Calculations on CrRh3 (space group Pm-3m) (gap: HSE06, wavelength: 365, period: 100, width: 30, height: 150) with an index that was given by hand (remark: with an index that was given by hand) yield a WGP ER (λ = 365 nm) of 29.7 dB, a wire grid polarizer transmission (365 nm) of 71 %, a film refractive index at 365 nm of 1.91 and a 365 nm k value of the film of 3.41. With r²SCAN, we obtain for ScAuSi (space group P-6m2) an atomic volume of 17.7 Å³ per atom. Experiment gives it a volume of 17.42 Å³/atom (diffraction). Calculations on GdBiTe (space group P4/nmm) with r²SCAN yield a Λ50 at 300 K (phonon BTE, r2SCAN) of 15.3 nm, a relative weight of four-phonon processes in the scattering of heat-conducting phonons at 300 K (r2SCAN Boltzmann transport) of 11.9 % and a fraction of bulk lattice thermal conductivity retained at a grain size of 50 nm at 300 K (r2SCAN) of 72.1 %. Calculations on Sb4(P2Se6)3 (space group P2_1/c) with HSE06 yield a theoretical smallest direct gap of 2.09 eV. With HSEsol, we obtain for Ba2AsCl (space group R-3m) (remark: without LO-TO splitting) a highest optical phonon frequency at Γ of 154 cm-1. With r2SCAN+rVV10, we obtain for Al2Ge4O11 (space group P-1) a theoretical bandgap energy of 3.28 eV. With r²SCAN, we obtain for inverse spinel magnesium orthostannate (101) (space group Imma) a γ_surf of 1.56 J/m2. With r²SCAN, we obtain for TiAuAl (space group P6_3/mmc) a formation energy per atom of -0.56 eV/atom.